Calculated properties

Crystal & Symmetry & Case & measured & Functional & Remark & Calculated electronic band gap [eV] \\
\hline
Sr2Ca2In2N (110) surface & No. 141 & film 5.5 angstroms in thickness & - & DFT-PBEsol & - & 0.0 \\
RbUO3 & Pm-3m & - & - & PBE0 & - & 4.2 \\
Hf3MoRu2 & - & (110) thin film, about 11 Å thick, with cobalt in place of the outermost ruthenium & - & DFT-r2SCAN & - & 0.0 \\
Pd2B & Pnnm & (110) surface, 13.8 Å film & - & r2SCAN+SOC & - & 0.0 \\
Sr2Ag2ZrSe5 & C2/m & - & - & DFT-PBEsol & - & 0.0 \\
Ba4P2O (110) surface & No. 64 & film 16.2 angstroms in thickness & - & DFT-HSE06 & - & 1.5 \\
Ca6Si2NF & Fm-3m & - & - & r2SCAN+SOC & - & 0.4 \\
Rh3CoGa4 & P4/mmm & (110) surface, 8.4 Å film & - & DFT-HSE06 & - & 0.0 \\
Ir2ZnAl & Fm-3m & (110) surface, 12.7 Å film & - & DFT-PBEsol & - & 0.0 \\
UCuBi2 (100) surface & No. 129 & film 6.8 angstroms in thickness & - & mTASK & not the ground state & 0.0 \\
Ga5N2PAs2 (11-20) surface & No. 160 & film 5.5 angstroms in thickness & - & DFT-HSE06 & doubtful: the cell's symmetry or starting geometry may have kept it from a lower structure & 1.3 \\
Sc2ZrN3 & - & (001) thin film, approximately 10 Å thick, {110} in cubic notation, with indium replacing the outermost scandium & - & DFT-HSE06 & - & 0.0 \\
Ti2Si & No. 140 & - & - & HSE12 & - & 0.0 \\
SbAlTe3 (001) surface & No. 2 & film 21.5 angstroms in thickness & - & DFT-r2SCAN & doubtful: the gap is so narrow that the bands may be crossed or inverted & 0.0 \\
In3GaPAs3 & Cm & (010) surface, 8.4 Å film & - & HSEsol & - & 1.7 \\
MgNbCo2 (110) surface & No. 123 & film 4.3 angstroms in thickness & - & PBEsol+DMFT & - & 0.0 \\
AgAlSe2 & No. 43 & - & AgAlSe2 (I-42d): band gap = 2.55 eV & DFT-r2SCAN & - & 1.8 \\
ordered In0.125Ga0.375Al0.5As & No. 5 & - & - & B1WC & - & 1.6 \\
Hf3TiIn (001) surface & No. 63 & film 4.4 angstroms in thickness & - & DFT-r2SCAN & - & 0.0 \\
Ba4Mg3Ag (110) surface & No. 123 & film 5.9 angstroms in thickness & - & DFT-HSE06 & - & 0.0 \\
CaMgGe (001) surface & No. 62 & film 16.6 angstroms in thickness & - & HSEsol+SOC & - & 0.4 \\
Sc2SiSe (010) surface & No. 63 & film 10.4 angstroms in thickness & - & DFT-r2SCAN & - & 0.0 \\
Pd2CuAl (100) surface & No. 139 & film 6.0 angstroms in thickness & - & DFT-r2SCAN & - & 0.0 \\
YBiO4 & No. 13 & - & - & HISS & - & 2.9 \\
MgIrCoAl (110) surface & No. 216 & film 4.2 angstroms in thickness & - & DFT-HSE06 & - & 0.0 \\
BaSn2Te3 (110) surface & No. 26 & film 8.2 angstroms in thickness & - & DFT-HSE06 & - & 1.5 \\
Rb2UO4 & I4/mmm & - & - & DFT-HSE06 & - & 3.9 \\
Lu5SbTeO12 & No. 1 & - & - & HSE06+D3 & - & 3.4 \\
Pd3Cu & P63/mmc & - & - & DFT-HSE06 & - & 0.0 \\
ordered W0.4Mo0.6Se2 & No. 8 & nanosheet, 2-layer slab & bulk W0.4Mo0.6Se2 (alloy, P63/mmc): smallest direct gap = 1.55 eV (single crystal, 300 K, A exciton transition energy, exciton binding not added, piezoreflectance) & r2SCAN-L & - & 1.3 \\
BeHgS2 & I-42d & - & - & DFT-HSE06 & - & 2.6 \\
Ru2Ir2Co & No. 160 & - & - & DFT-r2SCAN & - & 0.0 \\